Simulation summary

We ran an optimally tuned hybrid with spin-orbit coupling on Cs2TiI6 in Fm-3m and found that its calculated energy band gap is 2.63 eV. When it is measured, the band gap is 1.02 eV. When C15 ScNi2 is calculated with GGA-PBE, the volume is 13.8 Å³ per atom. When ScNi2 (Fd-3m) is measured, the volume is 13.84 Å³/atom (diffraction). When Li3RhZn2 in P4/mmm (no spin) is calculated with r²SCAN, the shear modulus G is 24 GPa and the Young's modulus E is 58 GPa. When KCoO2 in I-42d (gap: HSE06, wavelength: 589, thickness: 500) is calculated with r2SCAN+U with independent particles and HSE06's gap, at long wavelengths, the static refractive index in the independent-particle approximation is 1.99 and the long-wavelength birefringence in the independent-particle approximation is 0.086. When NaFeF3 in Cmcm is calculated with r²SCAN, the volume is 11.6 Å³ per atom. Experiment gives NaFeF3 (Cmcm) a volume of 11.95 Å³/atom (300 K, diffraction). We ran r2SCAN+U on CaCrF4 in P4/mcc and found that its volume is 14.0 Å³ per atom. When SrLa2Ga2O7 in I4/mmm, No. 139 is calculated with r²SCAN, the high-frequency dielectric constant ε_∞ (r2SCAN) is 4.30. We ran r2SCAN+rVV10 on ZrTiF6 in Fm-3m and found that its volume is 17.2 Å³ per atom. Experiment gives it a volume of 17.29 Å³/atom (diffraction). We ran r2SCAN+rVV10 on NaPdCrF6 in R3, No. 146 and found that its E_f is -2.51 eV per atom. When molybdenum(VI) oxide in P21/c, No. 14 is calculated with r2SCAN+rVV10, the E_f is -2.09 eV per atom. As measured, MoO3 (Pnma) has a formation enthalpy of -770 kJ/mol (298 K). We ran r²SCAN on lithium metaborate in Cmc21, No. 36 and found that its volume is 9.2 Å³ per atom. When LiBO2 (P21/c) is measured, the volume is 9.26 Å³/atom (diffraction). We ran r²SCAN on RbInO2 in I-42d and found that its volume is 19.2 Å³ per atom. When PrBi2O4Cl in P4/mmm is calculated with r2SCAN+rVV10 (remark: 4f levels left out), the calculated energy band gap is 1.62 eV. We ran r²SCAN on LiFe2Cr3O8 in R-3m, No. 166 and found that its net magnetic moment μ is 0.07 μB per atom. When Li0.5FeCr1.5O4 (alloy, spinel) is measured, the saturation moment per atom is 0.0786 μB. We ran r2SCAN+rVV10 on CuHgSBr in Pmma, No. 51 and found that its volume is 23.5 Å³ per atom. Experimentally, it has a volume of 23.77 Å³/atom (diffraction). We ran r²SCAN on NaPS3 in Cc, No. 9 and found that its calculated energy band gap is 2.79 eV. We ran r²SCAN on Sr3Zn2Ga4 in P-3m1, No. 164 and found that its net magnetic moment μ is 0.00 μB per atom. We ran GGA-PBE on Sm2Rh15 in C2/m, No. 12 and found that its E_f is -0.18 eV per atom. When Sc2FeAlSi in Pmc21, No. 26 is calculated with r²SCAN, the E_f is -0.44 eV per atom. We ran r²SCAN on aluminium tantalate in Pnc2, No. 30 and found that its E_f is -3.17 eV per atom. When CsZn2(BO3)F2 in R32 is calculated with HSE, the calculated energy band gap is 5.59 eV. When GeS2OF6 in P1 is calculated with HSE, the calculated min. direct gap is 4.40 eV. When Mg(OH)2·H2O in Cm, No. 8 is calculated with vdW-DF-cx, the E_f is -1.45 eV per atom. We ran r2SCAN+rVV10 on SrMn2O4 in Ama2, No. 40 and found that its largest atom-resolved magnetic moment is 3.16 μ_B, its magnetization is 0.00 T and its energy of the lowest non-ferromagnetic order relative to the ferromagnetic state is -46 meV per magnetic atom.